Task: estimate the PET-MAD-S 1.6 (machine-learned potential) result for KAg2PS4 (I-42m) (at 6 GPa).
Answer: volume per atom 19.9 Å^3/atom
As measured, KAg2PS4 (I-42m) at ambient pressure has a volume of 22.56 Å³/atom (diffraction).

Task: estimate the HSE06@PBE result for trigonal MoWS₂Se₂ (No. 156) (+1% biaxial strain in the (0001) plane, other dimensions held) (remark: doubtful: the k-points may have missed a band edge, or a crossing of bands).
Answer: theoretical band-gap energy 1.17 eV
In the lab, MoWS2Se2 (alloy, P63/mmc) shows an optical gap of 1.74 eV (nanostructure, UV-Vis absorbance).

Q: What does r²SCAN give for tetragonal ordered Ge₀.₅Si₂.₅N₄ (No. 82) (+1.5% biaxial strain in the (100) plane)?
A: The theoretical minimum direct band gap is 4.309 eV.

Task: estimate the PET-OMat-S (machine-learned potential) result for Hf3TiO8 (P-4m2) (at 8 GPa).
Answer: volume per atom 10.5 Å^3/atom

Q: What does r²SCAN give for monoclinic TiLa₂CaO₆ (No. 14) (remark: doubtful: the differences between the cells may be largely numerical noise or rounding)?
A: The electron band mass is 1.86 m_e.

Task: estimate the vdW-DF result for rhombohedral Zr₂Hf₃Si₄N (No. 160) (remark: doubtful: it includes the strain energy of another functional's geometry).
Answer: formation energy -0.67 eV/atom

Task: estimate the r²SCAN result for tetragonal CaLiSb (No. 129).
Answer: lowest zone-center optical phonon frequency (negative if imaginary) 81.59 cm-1

Q: What does PET-MAD-S 1.6 (machine-learned potential) give for Y2WO6 (Cmce)?
A: The volume per atom is 12.9 Å^3/atom.
In the lab, Y2WO6 (P212121) shows a volume of 13.01 Å³/atom (diffraction).

Q: What does SevenNet-l3i5 (machine-learned potential) give for tetragonal HfZrPb₂O₆ (No. 99)?
A: The lowest zone-center optical phonon frequency (negative if imaginary) is -48.01 cm-1.

Q: What does GGA-PBE give for Nb5FeSn2 (I4/mcm)?
A: The formation energy is -0.12 eV/atom.

Task: estimate the GGA-PBEsol result for trigonal ordered HgSe₀.₇₅Te₀.₂₅ (No. 156) (on the lattice of Cd4Se3Te).
Answer: theoretical band-gap energy 0.00 eV

Task: estimate the DFT-LDA result for trigonal Ga₆PAs₅ (No. 156) (remark: doubtful: it includes the strain energy of another functional's geometry).
Answer: formation energy -0.33 eV/atom

Task: estimate the vdW-DF-cx result for 2H-SiC (started as wurtzite).
Answer: formation energy -0.24 eV/atom
In the lab, SiC (phase not stated) shows a formation enthalpy of -15 kcal/mol (298 K).

Task: estimate the GGA-PBE result for cubic Zr₂CO (No. 227).
Answer: formation energy -1.83 eV/atom

Task: estimate the EAM (force field) result for monoclinic PdAgCo₂ (No. 10) (-0.5% uniaxial strain along [001]).
Answer: volume per atom 13.7 Å^3/atom

Task: estimate the WC result for tetragonal Ni₂PCl (No. 115) (+3% biaxial strain in the (001) plane).
Answer: volume per atom 15.3 Å^3/atom

Q: What does rSCAN give for AlB3As4 (P-43m) (-3% biaxial strain in the (001) plane)?
A: The electron band mass is 0.31 m_e.

Task: estimate the PBE0 result for Al3PAsSb (P3m1) (-2% uniaxial strain along [11-20]).
Answer: theoretical band-gap energy 1.63 eV

Task: estimate the PBE+D3(BJ) result for HfS2 (P-3m1) (on the lattice of HfSe2).
Answer: bulk elastic modulus 18 GPa
Experiment gives unstrained HfS2 (P-3m1) a bulk modulus of 31.9 GPa.

Task: estimate the MACE-MPA-0 (machine-learned potential) result for monoclinic TaSi₃C₂Ge₂ (No. 8).
Answer: volume per atom 14.3 Å^3/atom

Task: estimate the GGA-PBEsol result for rhombohedral ordered Mg₀.₅Zn₀.₅O (No. 160) (+0.8% biaxial strain in the (0001) plane).
Answer: volume per atom 12.0 Å^3/atom

Task: estimate the GGA-PBEsol result for InTaO2 (R-3m) (at 10 GPa).
Answer: theoretical band-gap energy 0.00 eV

Task: estimate the PET-MAD-S 1.6 (machine-learned potential) result for rhombohedral ordered LiCl₀.₅I₀.₅ (No. 166).
Answer: volume per atom 21.7 Å^3/atom

Q: What does DFT-LDA give for trigonal ordered Si₀.₅Ge₀.₅ (No. 156) (+2.4% uniaxial strain along [11-20]) (remark: doubtful: the gap is so narrow that the bands may be crossed or inverted)?
A: The theoretical minimum direct band gap is 0.356 eV.